First-principles data

In experiments on TiO2 (P42/mnm), the volume is 10.38 Å³/atom (diffraction). r²SCAN predicts that monoclinic TiO2 (titanium dioxide) (space group C2/m) has a V/N of 12.9 A^3/atom.